Calculated properties

compound; symmetry; theory; average volume per atom [Å^3/atom]; experiment
Ti6C4P; #63; DFT (r2SCAN); 11.6; -
Mo8O23; P2/c; r²SCAN+U; 14.4; volume 14.21 Å³/atom (diffraction)